Computed values

Crystal  Space group  Case  Method  Remark  Result  experiment
SrAl2H2  P-3m1  -  PBEsol  -  ΔHf -0.3 eV/atom  -
Cd3Ca2Se4Te  No. 8  under uniaxial strain of +1.5% in the [100] direction  HSE06  without LO-TO splitting  top zone-centre optical mode 201 1/cm  -
ZnMg3O4  No. 25  at p = 12 GPa  r2SCAN  -  distance from magnesium to the furthest atom in its first coordination sphere 2.062 Å; ΔV/V -6.848 %  -
Cu4Si  I4/m  +0.75% uniaxial strain along [001]  HISS  -  calculated band gap Eg 0.0 eV  -
Rb2K2BeAsP  R3m  -  PBEsol  doubtful  ε(0) 9  -
Ga4InAgS4Se4  No. 111  under +0.75% shear between [110] and [001]  r2SCAN+D4  -  calculated band gap Eg 0.8 eV  -
ZrBaSb2O8  No. 164  -  r2SCAN  -  ΔHf -2.2 eV/atom  -
AlInSc2N4  No. 10  -  PBEsol  -  ΔHf -1.2 eV/atom  -
GaRbGeBrCl5  No. 1  -  HSE06  -  calculated lowest direct bandgap 4.057 eV  -
Ga5NPAs3  No. 8  -  HSE06  -  average electron effective mass 0.08 m0  -
Sc2NiZn  P4/mmm  -  MS0  -  ΔHf -0.5 eV/atom  -
AuSbS2  No. 8  -  PET-MAD-S 1.6+D3(BJ) (machine-learned potential)  -  compression modulus 41 GPa  -
Y4GaInN6  No. 8  -  HSE06  -  calculated band gap Eg 2.1 eV  -
Ru2YbSi2  No. 139  -  r2SCAN  -  lowest Γ-point phonon frequency excluding acoustic modes (imaginary reported as negative) 98.05 1/cm  -
In4GeSb2S  No. 121  -  PET-MAD-S 1.6+D3(BJ) (machine-learned potential)  -  atomic volume 31 Å^3/atom  -
Ni2V  No. 63  same cell size and shape as NbNi2  AM05  -  calculated band gap Eg 0.0 eV  -
Al2SnFe3  No. 123  -  vdW-DF-cx  doubtful: the cell isn't fully relaxed  atomic volume 13 Å^3/atom  -
GaBP2  No. 160  -  rev-vdW-DF2  -  polycrystalline shear wave velocity 4.598 km s⁻¹; θD^el 600.6 K  -
SnCu2Mg  No. 225  -  mBEEF  -  density of states N(E) averaged over approximately EF ± 0.2 eV 0.247 states/eV per atom; Fermi velocity averaged over the Fermi surface 9.197 10⁵ m/s  -
Ga3InP3Sb  No. 160  (0001)-plane biaxial strain: +0.5%  r2SCAN  without LO-TO splitting  top zone-centre optical mode 364 1/cm  -
LiPd7  No. 225  same cell size and shape as Pd7Ni  optB86b-vdW+SOC  -  density of states N(E) averaged over approximately EF ± 0.2 eV 1.485 states/eV per atom  -
PtLa  No. 194  -  r2SCAN  -  bulk resistivity × MFP, basal plane 20.41 10⁻¹⁶ Ω m²; ρλ along the c-axis 10.31 10⁻¹⁶ Ω m²  -
Sc3GeTe2  No. 164  same cell size and shape as Y3GeTe2  r2SCAN+SOC  -  calculated band gap Eg 0.0 eV  -
α-Al4SiC4  -  (0001)-plane biaxial strain: -0.75%  PET-OMAD-S (machine-learned potential)  -  atomic volume 11 Å^3/atom  unstrained Al4SiC4 (P63mc): volume = 11.20 Å³/atom (298 K, diffraction)
W5MoNb4Al2  No. 8  -  PET-MAD-S 1.6 (machine-learned potential)  -  atomic volume 16 Å^3/atom  -
ZrAg2P2  No. 164  -  PET-OMat-S (machine-learned potential)  -  G_VRH 43.99 GPa; VRH Young's modulus 115.3 GPa; C11 173.1 GPa; C12 78.90 GPa; C13 75.74 GPa; C33 120.5 GPa  -
CaNb2O6  C2/m  +1% biaxial strain in the (001) plane, other dimensions held  MACE-MPA-0 (machine-learned potential)  -  strain-induced change in total energy 2.243 meV atom⁻¹; average in-plane stress (tensile positive) 2.460 GPa  -
CuSiAsTe  No. 160  -  TM  -  ΔHf 0.1 eV/atom  -
InNi6Sb  No. 187  -  PBEsol  -  longitudinal sound speed in the polycrystalline material 5.371 km s⁻¹; polycrystalline shear wave velocity 2.712 km s⁻¹; θD^el 391.1 K  -
NbTiC2  No. 187  -  HISS  -  lowest Γ-point phonon frequency excluding acoustic modes (imaginary reported as negative) 292.7 1/cm  -
ZnCo2Ba2  No. 166  -  PBEsol  -  net magnetic moment μ 0.3 Bohr magnetons per atom  -
InAg2Au2  No. 12  -  SevenNet-l3i5 (machine-learned potential)  -  atomic volume 19 Å^3/atom  -